Calculated properties

Compound; Space group; Case; Theory; Average volume per atom [A^3/atom]; observed
rock-salt LaS; Fm-3m; -2.4% biaxial strain in the (001) plane; DFT (PBE); 24.3; unstrained LaS (Fm-3m): volume 25.08 Å³/atom (diffraction)